Calculations on Al2MgP4Si in #7 with r²SCAN yield a density of 2.30 g/cm³ and a cohesive energy of 4.00 eV/atom.
Calculations on AlIn3S8Tl4 in #9 with r2SCAN+rVV10 yield an energy of formation of -0.8 eV/atom.
As measured, K2O3Sn2 (R-3m) has a volume of 21.28 Å³/atom (diffraction). With r2SCAN+rVV10, we obtain for K2O3Sn2 in #12 a volume of 20 Å³/atom.
Calculations on BaO4Ra in #129 with r2SCAN+rVV10 yield a density of 6.90 g/cm³, an energy above competing phases of 7 meV/atom and a cohesive energy of 4.62 eV/atom.
Calculations on CaTaSiO4N in C2/c with r²SCAN yield a bulk modulus of 130 GPa.
With r²SCAN, we obtain for TiNbSnB3 in P-6m2 a shear modulus of 108 GPa and a Young's modulus of 268 GPa.
Calculations on the (30-32) surface of La6Ga2Ge in P-62m with r²SCAN yield a surface energy of 0.9 J/m2.
With r²SCAN, we obtain for AsCaCdHO5 in #15 a shear modulus of 30 GPa and a Young's modulus of 80 GPa.
With r²SCAN, we obtain for B19 AuTi a density of 12.06 g/cm³, an energy above competing phases of -23 meV/atom, a cohesive energy of 4.53 eV/atom and a states at Fermi level of 0.76 per eV per atom.
Calculations on a (010)-oriented surface of O5SbTa in #9 with r²SCAN yield a surface energy of 1.4 J/m2.
Calculations on Ga8Pd3Sm3 in #71 with r²SCAN yield a shear modulus of 56 GPa and a Young's modulus of 141 GPa.
With r²SCAN, we obtain for a neutral Sr vacancy in Sr3Ge2As4 in C2/c (Sr-rich) a defect formation energy of 4.7 eV.
Calculations on Mo2O11V2 in #31 with r²SCAN yield a volume of 13 Å³/atom.
Calculations on LiGdHg7Cd7Te8Se8 in P1 with r2SCAN+rVV10 (remark: the magnetic order is undecided) yield a net moment of 0.2 μB/atom.
With r²SCAN, we obtain for a (10-1)-oriented surface of Mg5SSe3Te in #4 an ionization energy of 6.4 eV.
Calculations on the He_i defect in Cu2Lu3NZn in #227 with r²SCAN yield a binding energy of one added He atom of -1.71 eV, a volume that one added He atom takes up of 2.4 Å³ and a change of the cell's net moment with one He atom added of 0.00 μB.